Formula, Symmetry, System, measured, Theory, Result
MgPdZn, Imma, on the lattice of MgNiZn, -, DFT-PBEsol, mean nearest-neighbor separation 2.565 angstrom; mean bond length between the Pd site and its 12 nearest neighbours 2.673 angstrom
cubic SrTiO3, -, P = 4 GPa, SrTiO3 (Pm-3m) at ambient pressure: volume = 11.91 Å³/atom (diffraction), rigid-ion Morse (force field), mean atomic volume 11.8 Å³/atom